Q: What does r²SCAN+U give for tetragonal Rb$_3$TiF$_6$ in I4/mmm?
A: The volume is 19.3 Å³ per atom.

Q: What does r2SCAN give for Ag4WO4 in F-43m?
A: The density is 6.35 g/cm³, the energy above competing phases is 98 meV/atom and the cohesive energy is 4.42 eV/atom.

Q: What does r²SCAN+rVV10 give for K2SnTe5 in I4/mcm?
A: The calculated band gap is 0.75 eV.

Measurements on As2O3 (phase not stated) find a formation enthalpy of -639.73 kJ/mol (298 K).
Task: estimate the r²SCAN+D4 result for triclinic As$_2$O$_3$ in P1.
Answer: formation energy -1.26 eV per atom

As measured, CaWO4 (I41/a) has a formation enthalpy of -1645.2 kJ/mol, or -2.8418 eV/atom (single crystal, 298 K).
Q: What does r²SCANh give for tetragonal CaWO$_4$ in I4$_1$/a?
A: The formation energy is -2.85 eV per atom.

Task: estimate the r2SCAN result for GdAu in Pm-3m.
Answer: largest atomic moment 7.18 μB, magnetisation 0.00 T, size of the spin polarisation at Fermi level 0.0 % and lead of parallel spins over the best other order -29 meV per magnetic atom

Task: estimate the r2SCAN result for Lu3AlO6 in Cmc21.
Answer: formation energy -3.71 eV per atom

Q: What does HSE06 give for triclinic Ba$_2$H$_3$PO$_3$(HPO$_3$)$_2$ in P1?
A: The calculated least direct gap is 7.55 eV.

Experiment gives Tl2LaBr5 (Pnma) a density of 5.98 g/cm³ (single crystal, Ce-doped).
Q: What does r²SCAN+rVV10 give for orthorhombic Tl$_2$LaBr$_5$ in Cmcm?
A: The density is 5.73 g/cm³, the energy above competing phases is 50 meV/atom and the cohesive energy is 3.65 eV/atom.

Task: estimate the r²SCAN+U result for monoclinic ZnCo$_3$Fe$_8$O$_{16}$ in Pm.
Answer: volume 10.7 Å³ per atom

Task: estimate the r²SCAN+rVV10 result for TlPbBr3 in R-3.
Answer: volume 37.7 Å³ per atom

Task: estimate the PBE result for rhombohedral Cs$_3$RbPdI$_2$ in R$\bar{3}$m.
Answer: volume 65.1 Å³ per atom

Q: What does HSE06 give for rhombohedral LiAsF$_6$ in R$\bar{3}$?
A: The volume is 12.6 Å³ per atom.

Task: estimate the r2SCAN result for Mn4Co2GaAl in P1.
Answer: calculated band gap 0.00 eV

Q: What does r2SCAN give for triclinic Na$_5$Fe$_4$O$_8$ in P1?
A: The volume is 13.2 Å³ per atom.

Task: estimate the r2SCAN result for orthorhombic SrLuGaO$_4$ in Pnma.
Answer: density 6.13 g/cm³, energy above competing phases 19 meV/atom and cohesive energy 5.94 eV/atom

Task: estimate the r²SCAN+rVV10 result for monoclinic Tl$_2$ThCl$_6$ in C2/c.
Answer: formation energy -2.02 eV per atom

Task: estimate the r2SCAN result for tetragonal Rb$_2$AgF$_6$ in I4/mmm.
Answer: formation energy -2.01 eV per atom

Task: estimate the r²SCAN+D4 result for orthorhombic Ag$_3$PS$_4$ in Pmn2$_1$.
Answer: magnetic moment 0.00 μB per atom

Q: What does r2SCAN give for LiCr2BO8 in P-4?
A: The volume is 14.6 Å³ per atom.

Q: What does r2SCAN give for trigonal CeMgAl$_4$C$_4$ in P$\bar{3}$m1?
A: The magnetic moment is 0.00 μB per atom.

Experiment gives SrCoO3 (Pm-3m) an ordered moment of 2.1 μB (cubic perovskite, polycrystal, for Co, electrochemical synthesis) and a net moment of 0.5 μB/atom (on a bulk sample).
Q: What does r2SCAN give for cubic SrCoO$_3$?
A: The largest atomic moment is 2.17 μB, the magnetisation is 0.60 T and the size of the spin polarisation at Fermi level is 64 %.

Q: What does HSEsol give for cubic Rb$_2$NaSbBr$_6$ in Fm$\bar{3}$m?
A: The volume is 35.0 Å³ per atom.

Task: estimate the r2SCAN result for ZrNi4Sn in F-43m.
Answer: density 9.11 g/cm³, energy above competing phases 29 meV/atom, cohesive energy 4.95 eV/atom and states at Fermi level 0.83 per eV per atom